When PtNb2Te6 (space group C2/m) is calculated with HSE06 hybrid DFT, the calculated bandgap energy is 0.0 eV.
We ran HSEsol on the (100) surface of Ti2NbGe2 (space group P4/mbm) (6.8 Å film) and found that its mean density of states in a window of roughly ±0.2 eV centred on EF is 0.554 states/eV per atom.
When the (100) surface of MgRu2Ge2 (space group I4/mmm) (thickness t = 8.4 Å) is calculated with r²SCAN+SOC (remark: doubtful: it includes the strain energy of another functional's geometry), the surface energy γ is 1.8 J/m2.
We ran HSE06 hybrid DFT on the (111) surface of Zr6In2N (space group Fm-3m) (10.3 Å film) and found that its vacuum work function is 4.1 eV.
When Ru_Ni (site 4 of 5) in NbNi14Zn (space group P4/mmm) (sublattice concentration 1/28) is calculated with DFT (PBEsol), the energy of substitution is 0.7 eV.
We ran r2SCAN meta-GGA on the (010) surface of Ti3MoC4 (space group C2/m) (thickness t = 7.6 Å) and found that its surface energy γ is 3.5 J/m2.
When V substituting for Mo in MgMoN2 (space group P63/mmc) (1 in 8) is calculated with r2SCAN meta-GGA, the a-axis length is 2.907 angstrom, the unit-cell parameter c is 10.47 angstrom, the ⟨dNN⟩ (dopant site, 6-fold coordination) is 2.080 angstrom and the ΔV_atom/V_atom is -0.712 %.
When Cl_O in Sr3ScCrO6 (space group R-3c) (sublattice concentration 1/24) is calculated with r2SCAN meta-GGA (remark: not the ground state), the a-axis length is 9.793 angstrom, the unit-cell parameter c is 10.96 angstrom, the ⟨dNN⟩ (dopant site, 2-fold coordination) is 2.416 angstrom and the ΔV_atom/V_atom is 2.354 %.
We ran HSE06 hybrid DFT on the (100) surface of NiAgZn4 (space group C2/m) (thickness t = 8.6 Å) (remark: doubtful) and found that its mean density of states in a window of roughly ±0.2 eV centred on EF is 0.255 states/eV per atom.
We ran PBEsol+SOC on the (110) surface of FeRh2Al3 (space group P4/mmm) (thickness t = 4.1 Å) and found that its surface energy γ is 2.2 J/m2.
In experiments on ScPdSi (Pnma), the band gap is 0 eV (a metal, no gap). We ran HSE06 hybrid DFT on ScPdSi (space group P-6m2) and found that its calculated bandgap energy is 0.0 eV.
When Os4Si3Ge (space group R3) is calculated with DFT (PBEsol), the calculated bandgap energy is 0.4 eV.
When the (110) surface of Gd3CuO6 (space group P-1) (thickness t = 8.8 Å) is calculated with HISS (remark: doubtful: the cells may differ in a second way, such as a distortion that only some of them made, so their differences needn't come from the stated change), the CBM depth below vacuum is 4.7 eV.
When Sn_Al (15-fold site) in Nb3CrAl2C2 (space group P3m1) (sublattice concentration 1/8) is calculated with r²SCAN+SOC, the mean density of states in a window of roughly ±0.4 eV centred on EF is 0.501 states/eV per atom.
When LiC2HO2 (space group P-1) is calculated with HSE12, the calculated bandgap energy is 5.0 eV.
We ran DFT-LDA on Pb_Zr in Sc2ZrN3 (space group P-3m1) (sublattice concentration 1/4) and found that its mean density of states in a window of roughly ±0.4 eV centred on EF is 0.200 states/eV per atom.